Within PET-OMAD-S (machine-learned potential), the Ag-Co-Al compound Ag2CoAl in P4/mmm, tetragonal (external pressure of 6 GPa) (remark: without LO-TO splitting) is found to have a maximum zone-center phonon frequency (no LO-TO splitting) of 302 cm^-1.
Within PBE, CsBa2AsBr2 in P-6m2 (+1.5% biaxial strain in the (0001) plane) is found to have an E_strain of 2.574 meV atom⁻¹ and a mean biaxial stress (tension positive) of 0.641 GPa.
When BaZrO3 (Pm-3m) is measured, the shear modulus is 103 GPa (cubic perovskite) and the Young's modulus is 243 GPa. Within rigid-ion Morse (force field), cubic barium zirconium oxide in Pm-3m, cubic (input structure in space group R3m) is found to have a polycrystalline shear modulus in the Voigt-Reuss-Hill approximation of 104.3 GPa, a Hill-averaged Young's modulus of 262.3 GPa, an elastic modulus C11 of 375.9 GPa, an elastic modulus C12 of 82.81 GPa, an elastic modulus C44 of 82.80 GPa and an energy relative to the Pm-3m phase of 0.00 meV atom⁻¹.
As3In4Sb in P-43m, cubic was studied in PBE+D3, where its incompressibility equals 48 GPa.
Ge3N8Si3 in P-6, hexagonal (biaxially strained by +3% in the (0001) plane) was studied in GLLB-SC (remark: doubtful), where its hole eff. mass (directional harmonic avg.) equals 2.732 m_0.
Within MACE-MPA-0+D3(BJ) (machine-learned potential), O2SeSr3 in P-3m1, trigonal is found to have an E_f of -2.6 eV per atom.
In experiments on unstrained Sb2SeTe2 (R-3m), the volume is 30.32 Å³/atom (302 K, diffraction). Within LDA, tetradymite-type Sb2SeTe2 in R-3m, rhombohedral (biaxially strained by -2% in the (0001) plane) is found to have an atomic volume of 29 Å³ per atom.
scandium indium nitride (ScInN2) in C2/m, monoclinic (shear strain of +0.75% between the [001] and [010] directions) was studied in optB88-vdW, where its calculated VBM–CBM gap equals 1.5 eV.
Within PBEsol, potassium magnesium yttrium nitride (KMgYN2) in P-4m2, tetragonal (external pressure of 4 GPa) is found to have an atomic volume of 19 Å³ per atom.
Within PBEsol, HfTiO4 (hafnium titanate) in P4/nbm, tetragonal (remark: doubtful) is found to have a hole eff. mass (directional harmonic avg.) of 2.507 m_0.
tungsten titanium oxide (WTi3O8) in Cm, monoclinic (biaxially strained by -1.6% in the (001) plane) was studied in PBEsol, where its atomic volume equals 11 Å³ per atom.
the Cu-In compound CuIn in P-3m1, trigonal (at the lattice parameters of AuIn) was studied in PBEsol (remark: doubtful), where its average Fermi velocity equals 8.491 10⁵ m/s.